## amorphous TiO2 with 4.1 OH per nm², reaction [C2H5O]* + MoCl5 → Cl* + [C2H5O]MoCl4 at a full inhibitor layer of ethanol (bound by EtOH + OH* → C2H5O* + H2O; 4.1 per nm²), less one molecule per cell,, 1.46 nm² cell
optB88-vdW//r²SCAN+rVV10 results
remark: not checked against measurements; one patch of a glass that a learned potential made
overall reaction energy, separated reactants to separated products: -0.36 eV

## reaction RuO2(OH)(g) + e⁻ → RuO(OH)(g) + O⁻(g)
CCSD(T)//ωB97X-D3(BJ) results
remark: not checked against measurements; some of this molecule's thresholds have a large triples correction; a ground state's spin is unsure
minimum energy thermochemically required for the reaction at 0 K: 3.47 eV

## gas-phase reaction Bi(SiH3)Cl2 → BiCl2 + SiH3
ωB97M(2)//PBE0-D3(BJ) results
remark: not checked against measurements
ΔH_diss(298 K) of the bond: 201.6 kJ/mol

## gas-phase dissociative electron attachment e⁻ + RhCp(CO)(OH2) → RhCp(OH2)⁻ (as loosely held pieces) + CO
B2GP-PLYP-D3(BJ)//ωB97X-D3(BJ) results
remark: not checked against measurements
minimum energy thermochemically required for the reaction at 0 K: 2.08 eV

## bare monoclinic-phase ZrO2 (-111) substrate, C atom (in C6H18HfN3; bonded to 3 H and N; one of 6 alike) of the adsorbed product of the step Hf(NMe2)4 → Hf(NMe2)3* + NMe2*, coverage 0.75 per nm²
r²SCAN on r²SCAN+rVV10 geometries results
remark: the product may have lower forms
net Bader charge of the carbon atom in the ground state: 0.38 e
Bader charge of C with the core hole (hole charge included): -0.74 e
adsorbate's uptake of Bader electrons in response to core ionisation (overstates the charge transfer): 0.21
CLS_max − CLS_min for C 1s over like atoms (initial state): 0.57 eV

## gas-phase complex formed between Al(CH3)3 and B(OH)(OSiH3)2 before they react to yield Al(OB(OSiH3)2)(CH3)2 and CH4, singlet; second reactant: a molecular model of boron's hydroxyl; surface modeled: silica
ωB97X-D3(BJ) results
molar entropy at 298 K and 1 bar referenced to the isolated reactants: -184.5 J/(mol K)
length of the additional Al-O bond between the two reactants: 2.04 Å
Mayer bond order of the extra aluminum–oxygen bond connecting the two reactant fragments: 0.37
overall charge on the first reactant's atoms by Hirshfeld (stockholder) partitioning: -0.19 e

## neutral Br atom interacting with a neutral Ba atom in vacuum, lowest electronic state found, relative to the separate atoms
scalar-relativistic Hartree-Fock results
remark: not checked against measurements
interatomic potential at 2.2 Å: 0.554 eV
interatomic potential at 2.4 Å: -1.910 eV

## reaction CoCl2(OH)(g) + e⁻ → CoCl(OH)(g) + Cl⁻(g)
ωB97M-V//ωB97X-D3(BJ) results
remark: not checked against measurements
minimum energy thermochemically required for the reaction at 0 K: -1.75 eV

## second intermediate in the aqueous cleavage of the Sn-O bond of Sn(OH)3-OZn(OH)(H2O)2 (a cluster model of an oxide of In, Ga, Zn or Sn, such as IGZO or ITO) by H3PO4, 3 further explicit waters, etchant at 1 mol/L, a path on which the metal first binds the new group; at this point: with the bond whole and a new group other than water on the metal
B3LYP-D4/C-PCM results
Sn(central)–O(leaving) bond length: 2.375 Å

## amorphous InGaZnO4 of low density (5.24 g/cm³), H atom (neighbours Ga at 1.59 Å (which has 4 O), Zn at 1.91 Å (3 O); nearest O at 2.76 and 2.84 Å) at an O vacancy holding two H (charge 0; as two H on metals; the missing O was bonded to 2 Ga and 1 Zn; nearest metals Ga at 1.9 Å, Zn at 2.1 Å, Ga at 2.2 Å, In at 3.4 Å and Ga at 3.7 Å)
r2SCAN results
remark: such values missed their lab check, which had only other elements; a learned potential made the glass
²H quadrupole coupling C_Q (eQV_zz/h): 0.085 MHz
asymmetry parameter η of the electric field gradient tensor: 0.09

## clean (0001) facet of Ru, reaction Hf(NO3)4 → Hf(NO3)4* (between the inhibitors) at a full inhibitor layer of (dimethylamino)trimethylsilane (bound by SiMe3(NMe2) → SiC5H14N* + ½ H2; 1.9 per nm²), 1.57 nm² cell
optB88-vdW//r²SCAN+rVV10 results
remark: not checked against measurements; other bonds change too; the inhibitors move aside, over an unknown barrier
reaction energy before product desorption, relative to the separated reactants: -4.95 eV

## wurtzite AlN with B on 8.33% of the cation sites and Lu on 8.33% of the cation sites, stress-free, one quasi-random Al40B4Lu4N48 cell, uniform polarization reversal through the layered hexagonal structure
r²SCAN+rVV10 results
mean anion–cation relative displacement: 1.162 Å
effective anion charge averaged over the switching path: -2.97 e

## one aluminum atom incorporated substitutionally on the silicon sublattice of TiSi2 (C54 phase) 4.6 Å below the Si/Ti-terminated (131) surface, axes a < b < c
RPBE on rescaled rev-vdW-DF2 geometries results
remark: the same calculation in rev-vdW-DF2 missed its lab check on pure metals
reaction energy ΔE for host + Al(s) → Al-substituted host + Si(s): 0.39 eV

## RhHg2 in P4/mmm, tetragonal
RPBE results
unit cell dimension a: 4.706 Å
unit cell dimension c: 3.081 Å
observed: a = 4.551, c = 2.998 Å (diffraction)

## fluorinated rutile SnO2(110), with 4.7 terminal F and 4.7 bridging F per nm², etch step *SnF + HF(g) → *SnF-F + H (on 1 O) (HF splitting its H-F bond), 1.29 nm² cell
r²SCAN+rVV10 results
remark: not checked against measurements; sensitive to the slab's thickness
ΔE‡ relative to the adsorbed reactants: 1.58 eV
E_TS (relative to separated reactants): 1.09 eV
reverse activation energy: 0.10 eV

## gas-phase dissociation SiF4(NHMe2)⁺ (in loosely held pieces) → SiF4⁺ + HNMe2
ωB97M-V//ωB97X-D3(BJ) results
remark: not checked against measurements
dissociation energy at 0 K: 7.14 eV

## SiO2 (amorphous, 4.1 surface OH per nm²), O atom (bonded to C and Al, and to Si of the surface) of intact adsorbed AlMe2(OiPr), coverage 0.69 per nm²
r²SCAN ΔSCF on r²SCAN+rVV10 geometries results
remark: not checked against measurements; one small patch, and a learned potential made the glass; the surface is metastable, as it has a lower form; at best metastable, as a reacted form is lower
O 1s core-level shift (CLS) referenced to the O with bonded neighbors C and Al in the free Me2Al(OiPr) molecule: 1.90 eV
initial-state part of the O 1s shift (relative to O bonded to C and Al in gaseous AlMe2(OiPr)): 2.62 eV
final-state (screening) part of the O 1s shift (relative to O bonded to C and Al in gaseous AlMe2(OiPr)): -0.72 eV

## GaN in the P63mc structure containing 6.1×10²⁰ cadmium impurities per cubic centimeter on 1.39% of the gallium lattice positions, periodic array of neutral dopants, at the undoped r2SCAN lattice, no spin-orbit coupling
LAK on r²SCAN geometries results
remark: not checked against measurements; its carriers are neither clearly free nor bound
net magnetisation per impurity atom: 0.70 μ_B
local spin moment m_Cd: 0.03 μ_B
mag. moment on the atoms bonded to Cd: 0.26 μ_B

## Ir_3/hydroxylated α-Al2O3(0001) with 15.3 μ-OH per nm², lowest flat-lying form
r²SCAN+rVV10 results
remark: the flat form isn't level
d_min(Ir-Ir) in the cluster: 2.25 Å
distance to the nearest surface O atom: 2.12 Å
total Bader charge of the cluster: -0.13 e
sum of the Hirshfeld spin moments of the cluster atoms: 3.0 μ_B
binding energy of the cluster to the surface, relative to the free cluster in the same frozen geometry (positive if bound): 2.48 eV

## gaseous Mo(NtBu)2Cl2, name: bis(tert-butylimido)dichloromolybdenum
ωB97M-V//ωB97X-D3(BJ) results
remark: not checked against measurements
IP_vert: 8.91 eV
first adiabatic ionization energy: 8.23 eV
vertical electron affinity (VEA): 1.08 eV
adiabatic EA: 1.81 eV
vertical photodetachment energy of the anion: 2.33 eV

## TiO2 in the α-PbO2 structure with 1 Ti replaced by Ba and 1 oxygen vacancy in a cell of 16 formula units, lowest arrangement found, stress-free, space group P1
r²SCAN+rVV10 results
remark: not checked against measurements; the α-PbO2-type cell is partly reconstructed; the α-PbO2-type cell's phonons weren't tested
length of the shortest cell axis: 4.588 Å
intermediate lattice parameter: 4.994 Å
longest cell parameter: 5.505 Å
volume per f.u.: 31.53 Å³
max. displacement from ideal site: 1.23 Å

## 4H-SiC, F_C, on the 2b site with 4 Si neighbours at a mean 1.88 Å
HSE06 results
remark: the host's gap may be too narrow
(+1/+3) level relative to the valence band maximum: 1.22 eV
(+1/+3) level's depth below the conduction band minimum: 1.92 eV
(0/+1) level relative to the valence band maximum: 2.73 eV
donor ionization energy (0/+1): 0.41 eV
acceptor ionization energy (-1/0): 2.98 eV
(-1/0) level's depth below the conduction band minimum: 0.15 eV

## perovskite-structured SrHfO3, (001) film at +1% biaxial strain, space group Pnma
r²SCAN+rVV10 results
remark: not checked against measurements
ΔE_strain relative to the unstrained structure: 13.3 meV per formula unit
in-plane stress (σ_xx + σ_yy)/2 (tensile positive): 3.3 GPa

## gaseous SeO(OH)⁻, singlet, anion of: hydroxooxoselenium
ωB97X-D3(BJ) results
Hirshfeld charge on Se: -0.15 e
Hirshfeld charge of the monatomic O ligand on the Se center: -0.58 e
Hirshfeld partial charge of the OH fragment: -0.27 e

## fcc Ir in Fm-3m, cubic, Mn_Ir
r2SCAN results
remark: the same calculation in PBEsol missed its lab check
relaxation volume: -0.9 Å³
slope of the defect formation energy versus biaxial strain in the (111) plane (tensile positive): 31 meV/%
dE_f/dε (uniaxial stress ∥ [100], tensile ε > 0): 9 meV/%

## HF attack in water that cleaves the Si–N bond at the SiF-NH corner of a Si4(NH)6 cage (a model of silicon nitride with the other corners H-capped), 3 further explicit waters, etchant at 1 mol/L, associative path
ωB97M-V/C-PCM//B3LYP-D4 results
remark: this method missed its lab check; the change with temperature is unreliable; ωB97M-V's Si-N barriers are far below those from measured etch rates
log10(k_Eyring/s⁻¹) per bond at 80 °C with 1 mol/L etchant: 5.5

## gaseous GeH2(NHMe2), name: (dimethylamine)dihydridogermanium
ωB97M-V without VV10//ωB97X-D3(BJ) results
permanent dipole moment (PDM): 4.78 D

## reaction Ti(CH3CH(CH3)O)* + H* → Ti* + CH3CH(CH3)OH* on Al-terminated γ-TiAl(110)
RPBE//rev-vdW-DF2 results
remark: this method puts whole depositions too far uphill
ΔE of reaction with adsorbates at infinite separation: 1.61 eV

## reaction Hdmap* → dmap* + H* on Ni/Si-terminated NiSi(111), Hdmap: 1-dimethylamino-2-propanol, dmap: 1-dimethylamino-2-propoxide
optB88-vdW//rev-vdW-DF2 results
remark: the same calculation in rev-vdW-DF2 missed its lab check
activation energy from the adsorbed reactant: 0.42 eV
transition-state energy referenced to the vapour-phase reactant: -0.98 eV

## β-Si3N4(0001) with surface densities of 6.0 nm⁻² NH2 and 6.0 nm⁻² NH, following replacement of 0.7 nm⁻² NH2 with Cl, 1.50 nm² cell
r²SCAN+rVV10 results
total number of ruptured back bonds in the cell: 0.0

## antipolar orthorhombic (Pbca) Hf0.5Zr0.5O2 with In on 12.5% of the cation sites and Nb on 12.5% of the cation sites, stress-free, one quasi-random Hf12Zr12In4Nb4O64 cell
r²SCAN+rVV10 results
V per cation: 33.09 Å³

## Ge(GeH3)F2-H + HO2⁻ reaction (aqueous Ge–H oxidation, Ge cluster model), 3 further explicit waters, etchant at 1 mol/L, multistep oxidation
LC-ωPBE-D3(BJ)/SMD//B3LYP-D4 results
remark: this method missed its lab check; no saddle was found, so a constrained structure stands in for it
Gibbs energy of activation Δ‡G for TS1 measured from the isolated reactants (formation of the Ge-O bond, 25 °C): 19.9 kJ/mol